{"compound": "ordered In0.5Al0.5N", "space_group": "Cm", "method": "PET-OMat-S (machine-learned potential)", "E_form [eV atom⁻¹]": -0.63}
{"compound": "HfSiO4", "space_group": "Pmn21", "method": "SCAN", "remark": "doubtful: it includes the strain energy of another functional's geometry", "E_form [eV atom⁻¹]": -3.25, "lab value": "HfSiO4 (I41/amd): formation enthalpy = -2050 kJ/mol, or -3.542 eV/atom (powder, 298 K, drop solution calorimetry)"}
{"compound": "CoNiCu", "space_group": "C2/m", "method": "DFT (PBE)", "remark": "doubtful: it includes the strain energy of another functional's geometry", "E_form [eV atom⁻¹]": 0.07}
{"compound": "disilicon dinitride oxide", "space_group": "Cmc21", "method": "MS2", "remark": "doubtful: it includes the strain energy of another functional's geometry", "E_form [eV atom⁻¹]": -1.73, "lab value": "formation enthalpy = -925 kJ/mol (sinoite, 298.15 K)"}